Calculated properties

PBE gives Zr3NiSi4 (Pm) (remark: doubtful: it includes the strain energy of another functional's geometry) an E_form of -0.6 eV per atom. MACE-MPA-0 (machine-learned potential) gives Zn5MgS3Se3 (Pm) a volume per atom of 22 Å³ per atom. GFN1-xTB (tight binding) predicts that TiO2 (titania) (P3_221) (+1.6% strain applied along the [1-100] axis) has an electron effective mass m* of 1.99 m_e. In the lab, unstrained TiO2 (anatase, I41/amd) shows an electron mass of 1 m_e (approximate). PET-OMAD-S (machine-learned potential) gives ordered Cu3Sn0.5Si0.5 (Pmm2) a lowest q = 0 optical phonon frequency ν_opt (minus sign if imaginary) of 74.46 1/cm. r²SCAN+rVV10 predicts that Cu2YLaSb4 (P4mm) (uniaxial [100] strain of +2.4%, laterally clamped) has an electronic density of states near the Fermi level (within about 0.2 eV) of 0.314 states/eV per atom. PBE predicts that Ga2AlP2As (P3m1) has a cell parameter a of 3.947 angstrom, a lattice parameter c of 19.34 angstrom, a mass density of 3.859 g/cm³, a mean NN distance of 2.399 angstrom, a shortest center-to-vertex distance in the Al coordination polyhedron of 2.389 angstrom and a longest Al–neighbour distance in the first coordination sphere of 2.475 angstrom. HSE06@PBE predicts that perovskite potassium trifluorozincate (Pm-3m) has a computed bandgap of 6.3 eV. PBE predicts that CoTi (Pm-3m) has an electronic density of states near the Fermi level (within about 0.2 eV) of 0.944 states/eV per atom, a Fermi velocity averaged over the Fermi surface of 3.377 10⁵ m/s and a maximum local spin moment of 0.844 Bohr magnetons. PBEsol gives NiIn4 (Ccce) a volume per atom of 22 Å³ per atom. r²SCAN predicts that ZnIn2Se4 (zinc indium selenide) (Aem2) (remark: doubtful: it includes the strain energy of another functional's geometry) has an E_form of -0.7 eV per atom. PBE predicts that BaHfO2Cl2 (P4mm) has a mh* (harmonic average over directions) of 1.486 m_e. PBEsol predicts that ordered Mg0.25Cd0.5Zn0.25Te (Pm) (P = 3 GPa) has a mh* (harmonic average over directions) of 0.235 m_e. PET-MAD-S 1.6 (machine-learned potential) gives ScTi3C4 (Cmmm) (-3% biaxial strain in the (010) plane) a volume per atom of 10 Å³ per atom. PBE predicts that Be3AlPBi2 (P-6m2) (P = 2 GPa) has a volume per atom of 19 Å³ per atom. rev-vdW-DF2 gives CdI2-type tin(IV) selenide (+5.4% [1-100]/[0001] shear strain) (remark: without LO-TO splitting) a highest optical phonon frequency at Γ of 235 1/cm. PBEsol gives GaAlN2 (P3m1) (+3% biaxial strain in the (0001) plane) (remark: without LO-TO splitting) a highest optical phonon frequency at Γ of 793 1/cm. PBEsol gives ordered Mn3In0.5Ga0.5C (Fm-3m) (AFM, alternating (111) planes) a mass density of 7.976 g/cm³ and a mean NN distance of 2.065 angstrom. PBE+D3(BJ) gives CuC2N2Se2 (P-1) a mass density of 3.518 g/cm³, a mean NN distance of 1.452 angstrom, a cell parameter a of 3.938 angstrom, a length of lattice vector b of 5.617 angstrom, a lattice parameter c of 6.229 angstrom and an average distance from the Se site to the atoms in its nearest-neighbour shell of 1.794 angstrom. r²SCAN gives ordered Ge0.125Sn0.875 (P-43m) (-0.8% strain applied along the [110] axis) a mass density of 5.593 g/cm³, a mean NN distance of 2.745 angstrom, a shortest center-to-vertex distance in the Ge coordination polyhedron of 2.697 angstrom, a longest Ge–neighbour distance in the first coordination sphere of 2.703 angstrom and a mean transverse normal strain of 0.189 %. PBEsol predicts that LiBaP (P-62m) (remark: without LO-TO splitting) has a highest optical phonon frequency at Γ of 289 1/cm. LAK gives MnLi2N2 (P-3m1) (+0.75% strain applied along the [1-100] axis) a maximum local spin moment of 3.109 Bohr magnetons, a total energy per atom referenced to zero strain of 0.382 meV/atom and a uniaxial stress (+ tensile, − compressive) of 2.255 GPa. PBEsol+D3(BJ) gives zinc-blende gallium(III) antimonide a VRH Poisson's ratio of 0.260, an empirically estimated Vickers hardness of 4.920 GPa, a longitudinal sound velocity vl (polycrystalline) of 4.170 km/s, a transverse sound velocity vt of the polycrystalline aggregate of 2.376 km/s and a Debye characteristic temperature from elastic data of 260.4 K. In the lab, it shows a Poisson's ratio of 0.3 (sphalerite), a Knoop hardness of 450 kgf/mm², or 4.41 GPa (300 K), a longitudinal speed of sound of 4.26 km/s (298 K), a transverse speed of sound of 2.52 km/s and a Debye temperature of 265 K. r²SCAN predicts that ordered AlP0.75As0.25 (Amm2) (under biaxial strain of -3.6% in the (001) plane, other dimensions fixed) has a computed min. direct gap of 1.661 eV. PET-OMAD-S (machine-learned potential) gives NbAl (Cmmm) (remark: without LO-TO splitting) a highest optical phonon frequency at Γ of 315 1/cm. HSE06@PBE gives HgPbTe2 (R3m) ((0001) in-plane biaxial strain of +1.2%) a computed min. direct gap of 1.133 eV. AM05 predicts that ordered Na0.5Li0.5LuO2 (I-4m2) has an E_form of -2.9 eV per atom. revTPSS gives Sr3AsSb (Pm-3m) a volume per atom of 40 Å³ per atom. revPBE predicts that ordered NiGe0.5Si0.5 (Pmn2_1) (+2% strain applied along the [100] axis) has an electronic density of states near the Fermi level (within about 0.2 eV) of 0.278 states/eV per atom. PBEsol gives CdBi2O4 (I4/mmm) (P = 4 GPa) a cell parameter a of 4.154 angstrom, a lattice parameter c of 11.67 angstrom, a mass density of 9.806 g/cm³, a mean NN distance of 2.252 angstrom and an average distance from the Bi site to its 4 nearest neighbors of 2.384 angstrom. PBE gives MoTaN (P4/nmm) ((110) in-plane biaxial strain of -1.5%) a volume per atom of 12 Å³ per atom. As measured, unstrained MoTaN (P4/nmm) has a volume of 12.34 Å³/atom (diffraction). MACE-MPA-0 (machine-learned potential) gives CdAg2SiSe4 (Aem2) an E_form of -0.4 eV per atom. PBEsol predicts that TaNbMo2 (Pmmm) (+3% shear strain between [010] and [001]) has a mean NN distance of 2.742 angstrom, a shortest center-to-vertex distance in the Nb coordination polyhedron of 2.742 angstrom and a longest Nb–neighbour distance in the first coordination sphere of 2.792 angstrom.